GeS2 (C2/m) was studied in DFT (LDA), where its computed largest gap near EF equals 1.661 eV and its computed electronic gap between occupied and empty levels equals 1.661 eV. When GeS2 (amorphous) is measured, the optical gap is 3.07 eV.

Within PBE+U, a Fe-on-Mn substitution (Fe_Mn) in rutile MnF₂ (P4₂/mnm, no. 136) (on 1 of 8 sublattice sites) (remark: doubtful) is found to have a computed largest gap near EF of 2.231 eV. Experiment gives undoped MnF2 (rutile, P42/mnm) a band gap of 9.0 eV.

Within DFT-HSE06, a 2D slab of ordered Sc₂Se₀.₅S₂.₅ is found to have a computed largest gap near EF of 2.107 eV and a computed electronic gap between occupied and empty levels of 2.107 eV.

Within DFT-PBE, hafnium tin oxide (HfSn₃O₈) (Pmmm, no. 47) is found to have a computed largest gap near EF of 1.342 eV and a computed electronic gap between occupied and empty levels of 1.342 eV.

Within B3LYP, BN (P6̄m2, no. 187) is found to have a computed largest gap near EF of 6.064 eV and a computed electronic gap between occupied and empty levels of 6.064 eV. Experiment gives it an optical gap of 6.04 eV (deep-UV cryogenic micro-photoluminescence of the exciton).

Within DFT (LDA), a F-on-O substitution (F_O) in rutile-type SiO₂ (on 1 of 16 sublattice sites) is found to have a computed largest gap near EF of 4.569 eV and a computed electronic gap between occupied and empty levels of 0.000 eV. In the lab, undoped SiO2 (P42/mnm) shows an optical gap of 8.75 eV (single crystal, 290 K, optical absorption threshold).

A Fe-on-Zn substitution (Fe_Zn) in zinc oxide (ZnO) (I4/mmm, no. 139) (biaxial ε∥ = -0.8% on (001), 25% Fe) was studied in DFT-HSE06, where its computed largest gap near EF equals 0.634 eV, its computed electronic gap between occupied and empty levels equals 0.634 eV, its total spin moment per cell equals 4.001 Bohr magnetons and its maximum spin magnetic moment on a single atom equals 3.683 Bohr magnetons. When undoped ZnO (P63mc) is measured, the band gap is 3.2 eV (bulk).

Within RPBE, indium gallium aluminum oxide (InGaAl₂O₆) (R3, no. 146) is found to have a computed largest gap near EF of 3.406 eV and a computed electronic gap between occupied and empty levels of 3.406 eV.

Within DFT-HSE06, Zn substituting for Ga in ScInGa2O6 (P-3m1) (1 in 6) is found to have a computed largest gap near EF of 2.809 eV, a computed electronic gap between occupied and empty levels of 0.972 eV, a total spin moment per cell of 1 Bohr magnetons and a maximum spin magnetic moment on a single atom of 0.327 Bohr magnetons.

HfSiO₄ (P6̄m2, no. 187) was studied in DFT-r2SCAN, where its computed largest gap near EF equals 5.338 eV and its computed electronic gap between occupied and empty levels equals 5.338 eV. Measurements on HfSiO4 (amorphous) find a band gap of 6.0 eV.

GaAl3P2As2 (Pm) was studied in r2SCAN+D3(BJ), where its computed largest gap near EF equals 1.700 eV and its computed electronic gap between occupied and empty levels equals 1.700 eV.

In3Al5P8 (Cm) was studied in HSE06@PBE, where its computed largest gap near EF equals 2.172 eV and its computed electronic gap between occupied and empty levels equals 2.172 eV.